- La2NiO4 in I4/mmm: DFT (LDA) DOS near EF (about ±0.2 eV) 0.243 states/eV per atom, spin polarization around the Fermi energy -21.88 %, largest local magnetic moment (spin contribution) 0.630 Bohr magnetons [experiment: La2NiO4 (P42/ncm): ordered moment = 1.7 μB (for Ni, roughly)]
- intermetallic W₂CoAg in No. 25, under an applied pressure of 2 GPa: vdW-DF DOS near EF (about ±0.2 eV) 0.827 states/eV per atom, avg. Fermi velocity vF 3.295 10⁵ m/s
- VRh in P4/mmm, +1% uniaxial strain along [100]: HISS DOS near EF (about ±0.2 eV) 0.737 states/eV per atom, avg. Fermi velocity vF 6.272 10⁵ m/s, ΔE vs. the undeformed cell 1.645 meV atom⁻¹, uniaxial tensile stress (negative in compression) 3.522 GPa
- IS₄Ti₂Y in No. 123, -3% biaxial (001) strain at constant perpendicular cell length: LAK DOS near EF (about ±0.2 eV) 0.545 states/eV per atom
- Sr₂ZrIrO₆ (strontium zirconium iridium oxide) in No. 12, under an applied pressure of 6 GPa: MS-B86bl DOS near EF (about ±0.2 eV) 0.385 states/eV per atom, spin polarization around the Fermi energy -66.15 %, largest local magnetic moment (spin contribution) 0.618 Bohr magnetons
- Sc₃ZnC (scandium zinc carbide) in No. 63: hybrid DFT (HSE06) DOS near EF (about ±0.2 eV) 0.766 states/eV per atom
- LaPtAlGe (lanthanum platinum aluminum germanide) in No. 63, uniaxial strain ∥ [010]: -2%: DFT (PBEsol) DOS near EF (about ±0.2 eV) 0.624 states/eV per atom, ΔE vs. the undeformed cell 2.472 meV atom⁻¹, uniaxial tensile stress (negative in compression) -1.908 GPa
- A15 IrNb₃, +2.4% biaxial (111) strain at constant perpendicular cell length: DFT (r2SCAN) DOS near EF (about ±0.2 eV) 0.590 states/eV per atom, ΔE vs. the undeformed cell 28.64 meV atom⁻¹, mean in-plane stress σ∥ (positive = tensile) 11.20 GPa